TlAlPAs (Cc, #9) by PET-OMat-S (machine-learned potential) (remark: without LO-TO splitting) => top zone-centre optical mode 417 cm^-1
Si5C4Ge (Cm, #8), biaxial ε∥ = +2.4%, (001) plane by PET-OMAD-S (machine-learned potential) => strain energy 14.79 meV per atom, average in-plane stress (tensile positive) 8.024 GPa
Ti (Im-3m, #229) by GFN1-xTB (tight binding) => average volume per atom 17.8 Å^3/atom; vs experiment: volume 17.68 Å³/atom (298 K, diffraction)
InGaAl2P4 (P-4m2, #115) by PW91 (remark: doubtful: it includes the strain energy of another functional's geometry) => enthalpy of formation -0.49 eV per atom
LiHgB2C2 (P-3m1, #164) by PBE+D3(BJ) => average DOS within approximately ±0.2 eV of the Fermi level 0.234 states/eV per atom
MgZn5Se3Te3 (P3m1, #156), using the CdZn5Se3Te3 cell parameters by GGA-PBEsol => elastic stiffness coefficient c33 102.5 GPa, elastic stiffness coefficient c44 15.68 GPa, polycrystalline Poisson's ratio ν (Hill average) 0.319, longitudinal sound velocity vl (polycrystalline) 3.903 km s⁻¹, transverse elastic wave velocity in the polycrystal 2.013 km s⁻¹, θD^el 226.4 K
CaHf2O5 (Cmcm, #63), biaxial ε∥ = +0.75%, (001) plane by r²SCAN => strain energy 1.410 meV per atom, average in-plane stress (tensile positive) 2.299 GPa
Ba3CoCrO6 (R-3c) by PBE+U => calculated band gap on the k-point mesh, which may exceed the true gap (0 if below 0.1 eV) 2.37 eV
SiGe (P2_1/m, #11), biaxial ε∥ = +1.2%, (001) plane by GGA-PBE (remark: without LO-TO splitting) => top zone-centre optical mode 467 cm^-1; vs experiment: Si0.5Ge0.5 (diamond-type random alloy, Fd-3m): highest zone-centre phonon 490 cm⁻¹ (film, 300 K, Raman scattering)
BiSbSe3, sheet by GGA-PBEsol => EA 5.05 eV
Mo4S3Se5 (Cm, #8) by PBE+D3(BJ) => calculated density 6.434 g cm⁻³, ⟨dNN⟩ 2.450 Å, unit cell dimension a 25.61 Å, b-axis length 3.229 Å, c 5.586 Å, β (conventional cell) 102.2 deg
AgGeAs (P4_2/mmc, #131) by PET-OMAD-S (machine-learned potential) => elastic stiffness coefficient c44 3.93 GPa
SmHfSi (I4/mmm) by GGA-PBE => enthalpy of formation -0.49 eV per atom
Au5Sb (R32, #155) by LDA => calculated density 17.09 g cm⁻³, ⟨dNN⟩ 2.862 Å, unit cell dimension a 5.181 Å, c 13.87 Å, mean bond length between the Sb site and its 12 nearest neighbours 2.947 Å
Pb2ZrTiO6 (P4/mmm, #123) by HSE => calculated direct gap Eg,dir 2.847 eV
Zr2NbV2Re (C2/m, #12) by PET-MAD-S 1.6 (machine-learned potential) (remark: without LO-TO splitting) => top zone-centre optical mode 280 cm^-1
AlB2-type MoB2 by SCAN (remark: doubtful: it includes the strain energy of another functional's geometry) => enthalpy of formation -0.23 eV per atom; vs experiment: formation enthalpy -96.3 kJ/mol (hexagonal, 298 K)
Zr3TiO8 (C222, #21), biaxial ε∥ = -0.75%, (100) plane by GGA-PBEsol => unit cell dimension a 5.620 Å, b-axis length 10.35 Å, c 5.535 Å, calculated density 4.637 g cm⁻³, ⟨dNN⟩ 2.006 Å, shortest Ti nearest-neighbour distance 1.955 Å
Zr2S3Se (P3m1, #156) by HSE => calculated bandgap 1.06 eV
Pt4VSi3 (Pm) by WC (remark: doubtful: it relaxed to a cell whose proportions differ from the given one's by over 8%) => enthalpy of formation -0.52 eV per atom
R8 Si (R-3, #148) by RPBE => average volume per atom 18.7 Å^3/atom; vs experiment: Si (Fd-3m): volume 20.02 Å³/atom (diffraction)
CuTaTe3 (Amm2, #38) by GGA-PBEsol => enthalpy of formation 0.06 eV per atom
InGaSe2 (R3m, #160), at 4 GPa by r2SCAN+D3(BJ) => ΔV/V -9.609 %
Cd2MgSSe2 (I-4m2, #119) by GGA-PBE (remark: doubtful) => one-third of the trace of the high-frequency dielectric tensor 5.973, n∞ (orientational average) 2.444
GeInSbTe4, 2D sheet by PBE+rVV10L (remark: doubtful) => EA 4.89 eV
HgZnSe2 (P3m1, #156) by r²SCAN => average volume per atom 26.1 Å^3/atom
YIn2N3 (Immm, #71) by SCAN => calculated direct gap Eg,dir 0.800 eV
Zr4CdAlC2 (P-6m2) by GGA-PBE => enthalpy of formation -0.65 eV per atom
NaAlSi (P4/nmm, #129), -0.75% [001] uniaxial strain by GGA-PBEsol => average DOS within approximately ±0.2 eV of the Fermi level 0.139 states/eV per atom
Al2PAs (P-4m2, #115), +4.5% shear, axes [001] and [110] by PBE+D3 => calculated bandgap 1.20 eV
cubic perovskite CsCaBr3 (Pm-3m) by GGA-PBEsol (remark: doubtful) => hole conductivity effective mass (directional harmonic mean) 1.279 m0
LiCoSc2 (Fm-3m, #225) by GGA-PBEsol => calculated density 4.044 g cm⁻³, ⟨dNN⟩ 2.749 Å, unit cell dimension a 6.349 Å, mean bond length between the Co site and its 8 nearest neighbours 2.749 Å